{"formula": "Si₃As₄", "sg": "P-43m", "xc": "DFT (PBEsol)", "polycrystalline shear modulus in the Voigt-Reuss-Hill approximation [GPa]": 41.22, "E_Hill [GPa]": 101.8, "elastic constant C11 [GPa]": 103.9, "elastic constant C12 [GPa]": 44.37, "elastic constant C44 [GPa]": 51.28}
{"formula": "Hf₂Sn₃S₄Se₆", "sg": "P3m1", "case": "(0001) plane strained biaxially by -0.75%", "xc": "rev-vdW-DF2", "E_strain [meV/atom]": 1.256, "mean in-plane normal stress in the tension-positive convention [GPa]": -1.047}
{"formula": "Li₇Mg₅Ni₄Ag₂", "sg": "Cm", "xc": "HSEsol", "calculated energy band gap [eV]": 0.0}
{"formula": "HfMoS2Te2", "sg": "P3m1", "xc": "MS-PBEl", "calculated energy band gap [eV]": 0.0}
{"formula": "Cd₅ZnS₂Te₄", "sg": "Cm", "xc": "TPSSh", "calculated energy band gap [eV]": 1.3}
{"formula": "YSiGe", "sg": "P6/mmm", "xc": "DFT (PBEsol)", "formation energy [eV/atom]": -0.6}
{"formula": "Cu2AsCl", "sg": "P3m1", "case": "at 3 GPa", "xc": "DFT (r2SCAN)", "relative volume variation [%]": -3.824}
{"formula": "ScZrRuIn", "sg": "P4mm", "xc": "BEEF-vdW", "V/N [Å3/atom]": 20}
{"formula": "Sn₂In₂Te₅", "sg": "P3m1", "case": "ordered P3m1 structure with 36% unlike-atom pairs", "xc": "hybrid DFT (HSE06)", "remark": "doubtful: it includes the strain energy of another functional's geometry", "formation energy [eV/atom]": -0.3}
{"formula": "Ba2SiO4", "sg": "P21/m", "expt.": "Ba2SiO4 (Pnma): volume = 15.84 Å³/atom (diffraction)", "xc": "LAK", "V/N [Å3/atom]": 18}
{"formula": "bcc argon", "sg": "Im-3m", "xc": "LDA (VWN)", "remark": "doubtful", "directional harmonic mean hole mass ⟨1/m_h*⟩⁻¹ [mₑ]": 3.430}
{"formula": "FeRhPd₂", "sg": "P4/mmm", "case": "parallel spin alignment", "xc": "DFT (PBEsol)", "DOS near E_F (about ±0.4 eV) [states/eV per atom]": 1.042, "spin polarization ratio near the Fermi energy [%]": -15.42, "largest atomic spin magnetic moment [μ_B]": 3.149}
{"formula": "CsGeO6Cl", "sg": "P312", "case": "-0.8% uniaxial strain along [11-20]", "xc": "DFT (r2SCAN)", "V/N [Å3/atom]": 15}
{"formula": "Sr₆IrO", "sg": "P-31m", "case": "+0.8% axial strain in the [0001] direction", "xc": "PET-OMAD-S (machine-learned potential)", "E_strain [meV/atom]": 0.447, "uniaxial stress (tension positive) [GPa]": 0.454}
{"formula": "europium(III) oxybromide (EuOBr)", "sg": "P4/nmm", "case": "+2.4% axial strain in the [001] direction", "xc": "r2SCAN+D3(BJ)", "net magnetization [μB/atom]": 2.0}
{"formula": "MnCu₄Al₅", "sg": "P4/mmm", "xc": "DFT (PBEsol)", "formation energy [eV/atom]": -0.2}